First-principles data

## half-Heusler HfPtGe(110) surface, d_slab = 6.5 Å
PBEsol results
electron work function: 4.37 eV

## cobalt, (0001)-oriented slab, t ≈ 12 Å, outermost Co atoms replaced with Ir
PW91 results
electron work function: 5.43 eV

## Co3NiCu2 in C2/m, (100) surface, 4.1 Å film
LDA results
electron work function: 5.16 eV

## beta-brass (CuZn) in Pm-3m, (110) surface, 6.2 Å film
PBEsol results
electron work function: 4.74 eV

## VCoSi(100) surface in Pnma, d_slab = 8.9 Å
PBEsol results
electron work function: 4.93 eV

## Hf2ZrCN2(010) surface in Imm2, d_slab = 4.6 Å
PBE results
electron work function: 2.52 eV

## BeTiB(11-20) surface in P-6m2, d_slab = 6.6 Å
PBEsol results
electron work function: 4.24 eV

## ZrTiSi2(010) surface in P2_1/m, d_slab = 7.4 Å
PW91 results
electron work function: 3.73 eV

## PtPdTe4(001) surface in P2_1/c, d_slab = 10.0 Å
PBEsol results
electron work function: 4.53 eV

## Al4TaNb3Te16, nanosheet
PBEsol results
electron work function: 4.93 eV

## titanium diselenide, hafnium substitutional on titanium in a sheet, 25% Hf-doped
RPBE+SOC results
electron work function: 5.23 eV

## LuCoMnSi2(100) surface in I-4m2, d_slab = 7.7 Å
PBE results
electron work function: 4.21 eV

## TiMo(110) surface in C2/m, d_slab = 6.9 Å
PBE results
electron work function: 3.67 eV

## NiTeSe(11-20) surface in P3m1, d_slab = 3.7 Å
PBEsol results
electron work function: 4.41 eV

## HfNb3N4(100) surface in Imm2, d_slab = 7.5 Å
r²SCAN results
electron work function: 4.00 eV

## WMo5(100) surface in C2/m, d_slab = 7.7 Å
PBEsol results
electron work function: 4.27 eV

## L12 HfRh3(111) surface, d_slab = 11.2 Å
PBEsol results
electron work function: 4.66 eV

## HfSSe, neutral Se vacancy in a sheet, 36-atom cell
PW91 results
remark: doubtful
electron work function: 4.83 eV

## TiWNi4(100) surface in C2/m, d_slab = 11.6 Å
revPBE results
electron work function: 4.36 eV

## NbW2S5Se in Cm, sheet, 2 layers
PBE+D3(BJ) results
remark: doubtful
electron work function: 5.62 eV

## delta′-LiAl3(111) surface, d_slab = 11.6 Å
r²SCAN results
electron work function: 4.00 eV

## LiHg3 in P63/mmc, (0001) surface, 9.6 Å film
r²SCAN results
electron work function: 3.87 eV

## copper(111) surface, d_slab = 4.2 Å
RPBE results
electron work function: 4.56 eV
experiment: work function = 4.94 eV (fcc, (111) face, photoemission spectral width with He I)

## CoNiB2 in Amm2, (010) surface, 8.8 Å film
PBE results
electron work function: 4.92 eV